First-principles data

Calculations on VNbC2 (#187) (under biaxial strain of -1% in the (0001) plane) with LDA yield a density of states within about 0.2 eV of the Fermi level of 0.519 states/eV per atom and a mean Fermi velocity of 4.015 10⁵ m/s.

Calculations on TiMoN2 (P-3m1) (at 5 GPa) with PBE+SOC yield a density of states within about 0.2 eV of the Fermi level of 0.260 states/eV per atom.

With GGA-PBE, we obtain for a sheet of WMo2ReS8 a density of states within about 0.2 eV of the Fermi level of 0.376 states/eV per atom.

With r²SCAN, we obtain for Mg2TlGa (F-43m) a density of states within about 0.2 eV of the Fermi level of 0.380 states/eV per atom.

With GGA-PBEsol, we obtain for Rb2Cu3S4 (Fmmm) a density of states within about 0.2 eV of the Fermi level of 0.869 states/eV per atom.

Calculations on HfMoTiN3 (#44) (lattice parameters set to HfZrTiN3 values) with PBE+rVV10L yield a density of states within about 0.2 eV of the Fermi level of 0.444 states/eV per atom.

With LDA, we obtain for Li2AuSb (#216) (lattice parameters set to Li2AgSb values) a density of states within about 0.2 eV of the Fermi level of 0.091 states/eV per atom.

With SCAN, we obtain for HfNbN2 (#187) a density of states within about 0.2 eV of the Fermi level of 0.334 states/eV per atom.

As measured, LaMnSbO (P4/nmm) has an ordered moment of 3.45 μB (for Mn, at about 2 K, by neutron diffraction, on a powder). With r²SCAN, we obtain for LaMnSbO (#129) (lattice parameters set to LaZnSbO values) a density of states within about 0.2 eV of the Fermi level of 0.373 states/eV per atom, a spin polarisation near the Fermi level of -45.95 % and a largest spin moment on one atom of 4.087 μB.

With r²SCAN, we obtain for Sr2ZrNbO6 (#123) a density of states within about 0.2 eV of the Fermi level of 0.239 states/eV per atom.

Calculations on ordered Hf0.5Zr0.5Ni3 (#187) (+3% [11-20] uniaxial strain) with GGA-PBEsol yield a density of states within about 0.2 eV of the Fermi level of 0.274 states/eV per atom.

With r²SCAN, we obtain for ordered Nb0.5Ta0.5C (#187) a density of states within about 0.2 eV of the Fermi level of 0.442 states/eV per atom and a mean Fermi velocity of 6.083 10⁵ m/s.

With GGA-PBEsol, we obtain for GaB3As2Sb2 (#156) (+0.8% [0001] uniaxial strain) a density of states within about 0.2 eV of the Fermi level of 0.058 states/eV per atom, an energy relative to the unstrained cell of 0.867 meV/atom and a uniaxial stress, positive in tension of 1.940 GPa.

In experiments on VPt3 (phase not stated), the ordered moment is 1 μB (for V, 1.7 K, atomically ordered). With GGA-PBE, we obtain for VPt3 (Pm-3m) a density of states within about 0.2 eV of the Fermi level of 1.133 states/eV per atom, a spin polarisation near the Fermi level of 72.49 % and a largest spin moment on one atom of 1.442 μB.

Calculations on W2CoB2 (#71) (+1% [100] uniaxial strain) with r²SCAN yield a density of states within about 0.2 eV of the Fermi level of 0.467 states/eV per atom.

Calculations on RbBi2 (#227) with LDA (remark: doubtful) yield a density of states within about 0.2 eV of the Fermi level of 0.667 states/eV per atom.

With GGA-PBE, we obtain for Mn2CoPd (P4/mmm) a density of states within about 0.2 eV of the Fermi level of 0.483 states/eV per atom, a mean Fermi velocity of 3.200 10⁵ m/s, a spin polarisation near the Fermi level of 68.83 % and a largest spin moment on one atom of 3.434 μB.

With rev-vdW-DF2, we obtain for Pt4Pd (#166) a density of states within about 0.2 eV of the Fermi level of 1.872 states/eV per atom.

With LDA, we obtain for Ti2NF2Br (Pmmm) a density of states within about 0.2 eV of the Fermi level of 0.398 states/eV per atom.

With r²SCAN, we obtain for ordered Cd0.5Mg0.5Se0.5Te0.5 (#123) a density of states within about 0.2 eV of the Fermi level of 0.100 states/eV per atom.

Calculations on HfSi4CGe4 (#160) with GGA-PBEsol yield a density of states within about 0.2 eV of the Fermi level of 0.509 states/eV per atom.

Calculations on W2PtNi (Pmmm) with revTPSS yield a density of states within about 0.2 eV of the Fermi level of 0.742 states/eV per atom and a mean Fermi velocity of 3.657 10⁵ m/s.

Calculations on SrAl2Si2 (#164) with SCAN yield a density of states within about 0.2 eV of the Fermi level of 0.088 states/eV per atom.

With GGA-PBE, we obtain for RuO2 (P42/mnm) (+2.4% biaxial strain in the (001) plane) a density of states within about 0.2 eV of the Fermi level of 0.702 states/eV per atom.